First-principles data

At the N12 level, anti-CdI2-type dititanium oxide (No. 164) shows an average volume per atom of 12 A^3/atom.

According to HSEsol+SOC, Y2MoAl3 (No. 166) has a calculated E_gap of 0.0 eV.

At the AM05 level, Ga2Se2Te (No. 109) (uniaxial strain ε = -1% along [001]) shows an E_strain of 0.402 meV atom⁻¹ and a uniaxial stress (+ tensile, − compressive) of -0.355 GPa.

At the DFT-PBEsol level, In2GaAlAs3P (Cm) (-1% biaxial strain in the (001) plane) shows a lowest q = 0 optical phonon frequency ν_opt (minus sign if imaginary) of 46.48 cm^-1.

At the DFT (r2SCAN) level, Sc3ZrO (No. 221) shows an average volume per atom of 19 A^3/atom.

At the DFT (LDA) level, InAlP2 (P3m1) (-2.25% uniaxial strain along [0001]) shows an average volume per atom of 22 A^3/atom.

According to hybrid DFT (HSE06), La2Au2Zn4InGa (C222) has a calculated E_gap of 0.0 eV.

According to DFT (r2SCAN), Sr3Ca3GeO8 (No. 12) ((001)-plane biaxial strain: +3%) has a lowest q = 0 optical phonon frequency ν_opt (minus sign if imaginary) of 62.51 cm^-1, a relative permittivity ε_r (electronic contribution, averaged over directions) of 3.405 and a direction-averaged n(0) of 1.845.

At the DFT (r2SCAN) level, phi-AgIn2 (No. 140) (-3% biaxial (001) strain at constant perpendicular cell length) shows a lowest q = 0 optical phonon frequency ν_opt (minus sign if imaginary) of 50.33 cm^-1.

At the AM05 level, BaGeP2Se8 (No. 12) shows a density of states N(E) averaged over approximately E_F ± 0.4 eV of 0.307 states/eV per atom.

According to rVV10, PbMn2I6 (No. 12) has an average volume per atom of 37 A^3/atom.

In experiments on unstrained ZrC (Fm-3m), the zone-centre TO phonon is 13 THz (zone-centre optical mode, TO and LO not distinguished). According to HSEsol, rock salt zirconium carbide (No. 225) (uniaxial strain ε = -1% along [111]) (remark: without LO-TO splitting) has a highest Γ-point phonon frequency of 434 cm^-1.

According to DFT-PBEsol, Si3GeSn2 (No. 156) ((0001)-plane biaxial strain: -1.5%) has a density of states N(E) averaged over approximately E_F ± 0.2 eV of 0.033 states/eV per atom, an E_strain of 5.320 meV atom⁻¹ and a mean in-plane normal stress in the tension-positive convention of -2.323 GPa.

At the rSCAN level, Li2YInSeS3 (No. 6) shows a calculated minimum direct energy gap of 1.644 eV.

According to AM05, Al2S3 (aluminum sulfide) (No. 109) has a largest normal-mode wavenumber at the simulation cell's Brillouin-zone center of 535.3 cm^-1.

At the WC level, MgNb2Ru3 (No. 123) (remark: doubtful: the average over energy may be far from the value at the Fermi level itself, and can even change the other way) shows a density of states N(E) averaged over approximately E_F ± 0.2 eV of 0.445 states/eV per atom.

According to r2SCAN+rVV10, ZrRu3B (No. 221) has a ΔH_f of -0.5 eV/atom.

At the hybrid DFT (HSE06) level, CaZrBi2 (No. 166) shows a lowest q = 0 optical phonon frequency ν_opt (minus sign if imaginary) of 87.11 cm^-1.

According to N12-SX, Ga3AlP2Sb2 (P3m1) (on the lattice of Ga3AlP2As2) has a calculated E_gap of 0.5 eV.

At the DFT (r2SCAN) level, CoInO4 (No. 14) shows a crystal density of 6.216 g/cc, an average nearest-neighbour interatomic distance of 1.874 Å, an a of 5.434 Å, a b of 4.689 Å, a lattice parameter c of 5.249 Å and a β (conventional cell) of 108.2 degrees.

According to DFT-PBEsol, HfZrSn2O8 (No. 71) has a m_h* (harmonic average over directions) of 1.703 m0, a Voigt–Reuss–Hill shear modulus of 93.37 GPa, an isotropic Young's modulus in the Voigt–Reuss–Hill (VRH) scheme of 242.8 GPa, a largest normal-mode wavenumber at the simulation cell's Brillouin-zone center of 749.7 cm^-1, a formation energy referenced to the Cmmm phases of HfSnO4 and ZrSnO4 of 0.121 meV atom⁻¹ and a polycrystalline Poisson's ratio ν (Hill average) of 0.300.

At the hybrid DFT (HSE06) level, Ag2HgGeS2Te2 (No. 5) (uniaxial strain ε = -1.5% along [010]) shows a calculated minimum direct energy gap of 0.752 eV.

Measurements on KTaO3 (Pm-3m) find a volume of 12.69 Å³/atom (298 K, diffraction). At the DFT (r2SCAN) level, KTaO3 (potassium tantalate) (No. 148) shows an average volume per atom of 15 A^3/atom.

At the rev-vdW-DF2 level, ZrTiTe4Br4 (No. 5) (remark: without LO-TO splitting) shows a highest Γ-point phonon frequency of 250 cm^-1.